DFT results

Task: estimate the PBE result for Pd2PtCo3O6 [C2/m].
Answer: calculated band gap 0.00 eV

Task: estimate the PBE+D3(BJ) result for bismuth telluride (Bi2Te3) [R-3m].
Answer: calculated band gap 0.22 eV
As measured, it has a band gap of 0.14 eV (298 K, indirect).

Q: What does r2SCAN give for the tetragonal silver indium selenide(110) surface (10.7 Å film)?
A: The calculated band gap is 1.33 eV.
Experimentally, bulk AgInSe2 (I-42d) has a band gap of 1.19 eV (optical transmission edge).

Task: estimate the PBE+D2 result for titanium tetrachloride (TiCl4) [P2/c].
Answer: calculated band gap 2.42 eV

Task: estimate the PBE0@PBE result for ordered LiSe0.75S0.25 [P3m1].
Answer: calculated band gap 1.84 eV

Q: What does PBEsol give for the zincblende zinc sulfide(110) surface (11.4 Å film)?
A: The calculated band gap is 2.35 eV.
Experiment gives bulk ZnS (zinc blende, F-43m) a band gap of 3.7 eV.

Q: What does HSE06@PBE give for a sheet of In2GaSe3?
A: The calculated band gap is 2.42 eV.

Q: What does HSEsol give for ordered Sn0.5Ge0.5Bi2Se4 [Cm]?
A: The calculated band gap is 0.21 eV.

Task: estimate the HSE06 result for YScTaNbO8 [P2].
Answer: calculated band gap 5.26 eV

Task: estimate the PBE0@PBE result for the trirutile-type magnesium tantalate(001) surface (13.8 Å film).
Answer: calculated band gap 5.40 eV
When MgTa2O6 (P42/mnm) is measured, the optical gap is 4.28 eV (at an unstated temperature, from the absorption edge in transmission, on a single crystal).

Q: What does PBE give for the (001) face of potassium fluoride (KF) [Fm-3m] (8.1 Å film)?
A: The calculated band gap is 5.13 eV.
In experiments on bulk KF (rocksalt, Fm-3m), the band gap is 10.7 eV.

Task: estimate the PBE result for the (001) surface of tetragonal BaO2 [I4/mmm] (13.8 Å film).
Answer: calculated band gap 2.43 eV

Task: estimate the HSE06@PBE result for a nanosheet of beta-lead(II) oxide [Pbcm] (2 layers).
Answer: calculated band gap 3.39 eV
In experiments on bulk PbO (Pbcm), the band gap is 2.7 eV (at an unstated temperature).

Task: estimate the HSE06 result for a (10-10) slab of Li3LaBi2 (about 12 Å thick) (remark: doubtful: the step to a band edge, which was taken from another method's bands, may not hold here).
Answer: calculated band gap 0.33 eV

Q: What does LDA give for the ordered Sn0.2Ge0.8S0.2Te0.8(010) surface [Cm] (4.2 Å film)?
A: The calculated band gap is 0.81 eV.

Q: What does WC give for matlockite-type BaFCl [P4/nmm]?
A: The calculated band gap is 5.71 eV.